Computed values

HSE06@PBE predicts that pyrite-type CdS2 (Pa-3) has a computed band gap of 2.1 eV.
rev-vdW-DF2 gives MgGeO2 (Pm) (remark: doubtful) a hole mass (harmonic mean over directions) of 3.528 m_e.
PBE0 gives CaHfO2S (P4/mmm) a computed smallest direct gap of 4.726 eV.
EAM (force field) predicts that TaWMo (Fmm2) (-1.6% biaxial strain in the (001) plane) has an energy relative to the unstrained cell of 11.98 meV/atom and a mean in-plane stress, positive in tension of -7.543 GPa.
PBEsol gives dhcp Ag (+2.4% biaxial strain parallel to (0001)) a density of states within about 0.2 eV of the Fermi level of 0.275 states/eV per atom, a mean Fermi velocity of 13.36 10⁵ m/s and a mean in-plane stress, positive in tension of 4.265 GPa.
rev-vdW-DF2 predicts that Cd4AsPCl2 (Pm) (Pm chemical order, 62% hetero-pairs) has a volume of 27 Å³ per atom.
LDA predicts that MnS (P6_3/mmc) has a mean Fermi velocity of 2.583 10⁵ m/s and a largest spin moment on one atom of 3.632 μB. Experiment gives MnS (α, Fm-3m) an ordered moment of 5 μB (for Mn, 4.2 K).
PET-OMat-S (machine-learned potential) predicts that Ni2InSb (Immm) (P = 2 GPa) has a volume of 16 Å³ per atom.
vdW-DF-cx predicts that TiVSi4 (Amm2) has a density of states within about 0.2 eV of the Fermi level of 0.499 states/eV per atom.
PBE gives GaB5N5P (P3m1) (+2.4% biaxial strain in the (0001) plane, other dimensions held) a mean distance to the nearest neighbour of 1.636 Å, a shortest distance from P to its first shell of neighbours of 1.836 Å and a longest distance from P to its first shell of neighbours of 1.980 Å.
HSE06@PBE predicts that InGaAl4N6 (P3m1) (+1.6% biaxial strain in the (11-20) plane) has a computed smallest direct gap of 2.376 eV.
PBE predicts that CoCrGe2 (P2_1) has a shortest distance from Co to its first shell of neighbours of 2.367 Å and a longest distance from Co to its first shell of neighbours of 3.000 Å.
PBEsol predicts that an atomically thin sheet of SnBiSbTe4 has a lattice constant a of 4.328 Å, a mean distance to the nearest neighbour of 3.056 Å and a height between the outermost atoms of 11.10 Å.
r²SCAN+D3(BJ) predicts that GaTe (R3m) (on the lattice of GaSe) has a computed smallest direct gap of 2.427 eV. As measured, GaTe (P63/mmc) has a smallest direct gap of 1.45 eV (film, optical transmission).
WC predicts that RbPb2PBr2 (P-6m2) (+1% biaxial strain parallel to (0001)) (remark: doubtful: the gap is so narrow that the bands may be crossed or inverted) has a computed smallest direct gap of 0.144 eV.
LDA gives ZnSnO3 (C2/m) (+1.5% [001] uniaxial strain) a volume of 12 Å³ per atom.
PBEsol predicts that CoPd3SiGe3 (Pm) has a density of states within about 0.2 eV of the Fermi level of 0.292 states/eV per atom.
WC predicts that rock-salt ZrN (Fm-3m) (+1.6% biaxial strain in the (001) plane) (remark: without LO-TO splitting) has a highest zone-center phonon of 501 cm⁻¹.
PBEsol gives HfVSe4 (P2/m) (+0.75% biaxial strain in the (100) plane) (remark: doubtful: the average over energy may be far from the value at the Fermi level itself, and can even change the other way) a density of states within about 0.2 eV of the Fermi level of 0.468 states/eV per atom and a spin polarisation near the Fermi level of 73.27 %.
PBE predicts that Ga2AlP3 (P3m1) (in the Ga2AlAs3 lattice) has a lowest optical phonon at the zone centre (negative if imaginary) of 77.74 cm⁻¹.
PBEsol predicts that CdInGaSe4 (I-4) (-4.5% biaxial strain in the (110) plane, other dimensions held) has an electron effective mass of 0.09 electron masses.
revPBE gives Na6LiAgS4 (C2/m) (remark: doubtful: it includes the strain energy of another functional's geometry) a formation energy of -1.0 eV per atom.
PBEsol predicts that CoMnSSe (R3m) has a magnetic moment of 0.3 μB per atom.
r²SCAN predicts that fcc Pd has a density of states within about 0.2 eV of the Fermi level of 2.076 states/eV per atom and a mean Fermi velocity of 2.880 10⁵ m/s.
PBE gives Sr2CaO3 (P-3m1) (-2.4% biaxial strain in the (0001) plane) a strain normal to the (0001) plane of 1.416 %.
MACE-MPA-0 (machine-learned potential) gives WC-type TaC (P-6m2) (remark: without LO-TO splitting) a highest zone-center phonon of 385 cm⁻¹.
AM05 gives LiCaCu4 (Cmmm) a density of states within about 0.2 eV of the Fermi level of 0.393 states/eV per atom.
PBEsol predicts that Nb2TiVO8 (Cm) (+1.5% uniaxial deformation along [010], cell otherwise fixed) has a computed band gap of 0.0 eV.
PBE predicts that Fe3Al (Fm-3m) has a volume of 12 Å³ per atom.
PBEsol predicts that cubic Fe3O4 (-1.6% biaxial strain parallel to (001)) (remark: doubtful: the average over energy may be far from the value at the Fermi level itself, and can even change the other way) has a spin polarisation near the Fermi level of -71.37 %.
LAK gives Nb3MoRu4 (Pmmm) (remark: doubtful: it includes the strain energy of another functional's geometry) a formation energy of -0.1 eV per atom.
PBEsol predicts that TiTaNb2Co4 (Amm2) has a longest distance from Ti to its first shell of neighbours of 2.853 Å.